rhombohedral YAlO3(11-20) surface (space group R-3c) (film thickness 5.3 Å) was studied in DFT-PBEsol (remark: doubtful: the cells may differ in a second way, such as a distortion that only some of them made, so their differences needn't come from the stated change), where its ionization energy equals 6.20 eV. The point defect P_Si in Si (substituted fraction x = 1/32) was studied in DFT-r2SCAN (remark: doubtful: it includes the strain energy of another functional's geometry), where its substitution energy equals 0.28 eV. The neutral point defect C_i in orthorhombic HfTa4C5 (space group Immm) (30-site supercell) was studied in DFT-PBE, where its density of states within about 0.4 eV of the Fermi level equals 0.280 states/eV per atom. rhombohedral LuAlO3 (space group R3c) was studied in SevenNet-0 (machine-learned potential), where its formation energy equals -3.35 eV/atom. The point defect P_Sn in cubic ordered Sn0.25Si0.75C (space group P-43m) (substituted fraction x = 1/4) was studied in DFT-PBEsol, where its lattice constant a equals 4.473 Å, its mean distance from the doped site to its 4 nearest neighbours equals 1.824 Å and its change in volume per atom equals -3.290 %. rhombohedral Sb(11-20) surface (film thickness 8.8 Å) was studied in optB88-vdW (remark: doubtful: it includes the strain energy of another functional's geometry), where its surface energy equals 0.49 J/m2. orthorhombic CoNi2Si6(100) surface (space group Immm) (film thickness 5.7 Å) was studied in DFT-r2SCAN (remark: doubtful: it includes the strain energy of another functional's geometry), where its surface energy equals 1.74 J/m2. cubic ReSTe (space group F-43m) was studied in PET-MAD-S 1.6 (machine-learned potential), where its volume equals 21.3 Å³/atom. Measurements on it find a volume of 21.19 Å³/atom (diffraction).